r2SCAN gives PtGa4 (space group Im-3m) a formation energy of -0.08 eV/atom.

r2SCAN predicts that CuScSnS3 (space group Cmc21) has a formation energy of -1.13 eV/atom.

r2SCAN predicts that LuTi2Ga4 (space group I4/mmm) has a formation energy of -0.58 eV/atom.

r2SCAN gives Ti3ZnN (space group Cmcm) a formation energy of -1.00 eV/atom.

r2SCAN+rVV10 gives La2NiIrC4 (space group Pmm2) a formation energy of -0.38 eV/atom.

r2SCAN gives Sr2Au2O5 (space group P4_2/m) a formation energy of -1.55 eV/atom.

r2SCAN+rVV10 predicts that SrPd2As2 (space group I4/mmm) has a formation energy of -0.85 eV/atom.

r2SCAN+rVV10 gives Lu2RuZn (space group Fm-3m) a formation energy of -0.44 eV/atom.

r2SCAN predicts that Ca3SbN (space group Pm-3m) has a formation energy of -1.30 eV/atom.

r2SCAN+rVV10 gives Cs2ZrTe2S (space group Cmc2_1) a formation energy of -1.40 eV/atom.

r2SCAN gives CaTa2O6 (space group P-3) a formation energy of -3.24 eV/atom.

HSE06 predicts that RbClO4 (space group F-43m) has a formation energy of -0.61 eV/atom. Measurements on RbClO4 (Pnma) find a formation enthalpy of -0.7552 eV/atom (298 K).

r2SCAN+rVV10 predicts that ScS (space group P63/mmc) has a formation energy of -2.16 eV/atom. In the lab, ScS (Fm-3m) shows a formation enthalpy of -413 kJ/mol (powder, 298 K, mass-loss Knudsen effusion).

r2SCAN+rVV10 gives ordered Cs2Te0.5S2.5 (space group Cm) a formation energy of -1.03 eV/atom.

r2SCAN predicts that Zr3C2N (space group I4/mmm) has a formation energy of -1.36 eV/atom.

r2SCAN predicts that LiAlSi2O6 (space group C2/c) has a formation energy of -3.03 eV/atom. Measurements on LiAlSi2O6 (C2/c) find a formation enthalpy of -3047 kJ/mol (α-spodumene, 298 K).

r2SCAN gives B1 HfN a formation energy of -1.88 eV/atom. As measured, it has a formation enthalpy of -88.2 kcal/mol, or -1.91 eV/atom (B1, 298 K).

r2SCAN+rVV10 gives beta-PdH a formation energy of -0.08 eV/atom.

r2SCAN predicts that Lu2NiPd (space group P4/mmm) has a formation energy of -0.68 eV/atom.

r2SCAN gives CsRbCl2 (space group Fm-3m) a formation energy of -2.21 eV/atom.

r2SCAN+rVV10 gives NaSr2Sn3 (space group Cmcm) a formation energy of -0.63 eV/atom.

r2SCAN+rVV10 predicts that ErCoSi2 (space group I4_1/amd) has a formation energy of -0.78 eV/atom.

PBE gives Y3H4O2 (space group I4/mmm) a formation energy of -1.69 eV/atom.

r2SCAN+rVV10 predicts that Cd7Te6Br2 (space group P-4m2) has a formation energy of -0.60 eV/atom.

r2SCAN+rVV10 gives PbYBiSe4 (space group P2/m) a formation energy of -1.09 eV/atom.

r2SCAN+rVV10 predicts that Pb2Os(CN)6 (space group P-3) has a formation energy of 0.13 eV/atom.

r2SCAN predicts that BiW2O6 (space group P4/mmm) has a formation energy of -1.79 eV/atom.

r2SCAN gives Li4Ba2AlP (space group Pmm2) a formation energy of -0.41 eV/atom.

r2SCAN predicts that Ir4HgP12 (space group Im-3) has a formation energy of -0.63 eV/atom.

r2SCAN gives SrPb(CN2)2 (space group Pmc2_1) a formation energy of -0.46 eV/atom.

PBE predicts that K2PtCl4 (space group P4/mmm) has a formation energy of -1.39 eV/atom. Experimentally, it has a formation enthalpy of -1054.4 kJ/mol (298 K).

r2SCAN+rVV10 gives NiCr2S4 (space group C2/m) a formation energy of -0.91 eV/atom.